Simulation summary

[HSE06] Ti2V3Pd (space group R-3m), on the lattice of Ti2V3Ni: theoretical band gap = 0.00 eV
[LDA] Zn3Si (space group Pmm2), on the lattice of Cu3Si: theoretical band gap = 0.00 eV
[OFR2] Zn5S2Se3 (space group Imm2, #44), +2.4% uniaxial strain along [010]: theoretical band gap = 1.58 eV [measured: ZnS0.4Se0.6 (alloy, F-43m): band gap 2.83 eV (film, optical transmittance)]
[PBEsol+D3(BJ)] SrCu2O2 (space group I41/amd, #141): theoretical band gap = 1.76 eV [measured: band gap 3.3 eV]
[HSE06] Pb3GeSe4 (space group R-3m, #166), on the lattice of Pb3SnSe4: theoretical band gap = 0.61 eV
[HSE06] Na2InAlSe3S (space group P1, #1): theoretical band gap = 3.12 eV
[HSE12s] CuAl2 (space group Cmmm): theoretical band gap = 0.00 eV [measured: CuAl2 (CuAl2 type, I4/mcm): band gap 0 eV (a metal, no gap)]
[HSE06] CuSc2O (space group R3m, #160), +3% biaxial strain in the (0001) plane: theoretical band gap = 0.00 eV
[LDA] MgTi2CSn (space group P4/mmm, #123): theoretical band gap = 0.00 eV
[PBEsol+SOC] MnCu4In (space group F-43m, #216): theoretical band gap = 0.00 eV
[r2SCAN] Cu2Ni2AsP (space group P4mm, #99): theoretical band gap = 0.00 eV
[optB88-vdW] In5As2Sb3 (space group R3m), +1.5% biaxial strain in the (11-20) plane, other dimensions held: theoretical band gap = 0.00 eV [measured: unstrained InAs0.4Sb0.6 (alloy, F-43m): optical gap 0.1 eV (298 K, approximate composition of gap minimum; may be raised by Moss-Burstein shift, optical absorption)]
[r²SCAN+SOC] CsLi2F3 (space group Immm, #71), on the lattice of RbLi2F3: theoretical band gap = 7.77 eV
[r2SCAN] Ta5NbC4 (space group P4/m, #83), at 3 GPa: theoretical band gap = 0.00 eV
[HSE06] Rb4SSe (space group R-3m, #166), on the lattice of Cs4SSe: theoretical band gap = 2.44 eV
[r²SCAN+D4] Cd3HgS3Se (space group Pm, #6): theoretical band gap = 0.86 eV